Heusler TiCu2Al: calculated and measured properties

### Lattice constant a
| source | value | notes |
|---|---|---|
| DFT (r2SCAN) | 5.981 Å | calculated |
| DFT (PBEsol) | 5.957 Å | calculated |
| lab | 6.024 Å | diffraction |
| lab | 6.024 Å | - |

### Volume
| source | value | notes |
|---|---|---|
| SevenNet-0 (machine-learned potential) | 13.65 Å³/atom | calculated |
| AM05 | 13.24 Å³/atom | calculated |
| PET-OMAD-S (machine-learned potential) | 13.21 Å³/atom | calculated |
| DFT-LDA | 12.79 Å³/atom | calculated |
| hybrid DFT (HSE06) | 13.54 Å³/atom | calculated |
| DFT (PBE) | 13.73 Å³/atom | calculated |
| vdW-DF2 | 14.5 Å³/atom | calculated |
| PBEsol+SOC | 13.24 Å³/atom | calculated |
| DFT (PBEsol) | 13.23 Å³/atom | calculated |
| DFT (r2SCAN) | 13.37 Å³/atom | calculated |
| MACE-MPA-0 (machine-learned potential) | 13.74 Å³/atom | calculated |
| GAM | 13.93 Å³/atom | calculated |
| EAM (force field) | 14.5 Å³/atom | calculated |
| MS0 | 13.28 Å³/atom | calculated |
| lab | 13.66 Å³/atom | diffraction |